Calculated properties

Formula, Space group, Case, Method, Remark, Result, lab value
ordered AgInSe₀.₅S₁.₅, C2, "under biaxial strain of +1.5% in the (001) plane, other dimensions fixed", HSE12, -, calculated band gap 1.70 eV, -
ordered Sn₀.₂₅Ge₀.₂₅Si₀.₅O₂, Cmmm, -, r2SCAN, -, formation energy -2.26 eV/atom, -
TaTe₂H, R3m, -, HSE06+D3(BJ), -, calculated smallest direct gap 2.304 eV, -
BaBiAsO6, P312, on the lattice of SrBiAsO6, DD-r2SCANH, -, calculated band gap 4.37 eV, -
LiRh₂NiC, P4/mmm, -, MACE-MPA-0 (machine-learned potential), -, formation energy -0.11 eV/atom, -
Ti3Nb2Au, P4/mmm, -, PET-MAD-S 1.6 (machine-learned potential), -, elastic constant C44 45.11 GPa; Poisson's ratio (Hill average) 0.396, -
CaMnBr₅Cl, P1, -, r2SCAN, -, largest spin moment on one atom 3.180 μB, -
CsRb2Br3, P-3m1, -, PBEsol, -, formation energy -1.87 eV/atom, -
davemaoite (calcium metasilicate), Pm-3m, "ε_[001] = +2%, uniaxial", PBEsol, -, volume 9.2 Å³/atom, unstrained CaSiO3 (P-1): volume = 13.36 Å³/atom (diffraction)
ordered Sc₀.₄In₀.₄Al₀.₂N, C2/m, -, PBEsol, without LO-TO splitting, highest zone-center phonon 625 cm-1, -
ordered Zr₀.₅Ti₀.₅SnC₂, P3m1, -, r2SCAN+rVV10, -, electron effective mass 0.51 m_e, -
ScNb₂Si₂, P4/mbm, -, r2SCAN, -, volume 16.4 Å³/atom, -
BaZnGa, P4/nmm, -, r2SCAN, -, "elastic constant C44 14.66 GPa; Drude plasma energy (mean over directions) 3.630 eV; Drude plasma energy (in the basal plane) 4.384 eV; Drude plasma energy (along c) 1.046 eV; resistivity times mean free path, ρλ (mean over directions) 19.08 10⁻¹⁶ Ω m²; resistivity times mean free path, ρλ (in the basal plane) 13.11 10⁻¹⁶ Ω m²", -
Sr₂SnSe₃, P-3m1, -, PET-OMat-S (machine-learned potential), without LO-TO splitting, highest zone-center phonon 174 cm-1, -
Pd₅In, R32, constrained to the Ag₅In lattice, r2SCAN, -, "resistivity times mean free path, ρλ (along c) 21.70 10⁻¹⁶ Ω m²", -
D022 NbPd3, I4/mmm, +1.8% shear strain between [110] and [001], revTPSS, -, density of states within about 0.2 eV of the Fermi level 0.467 states/eV per atom; mean Fermi velocity 4.552 10⁵ m/s, -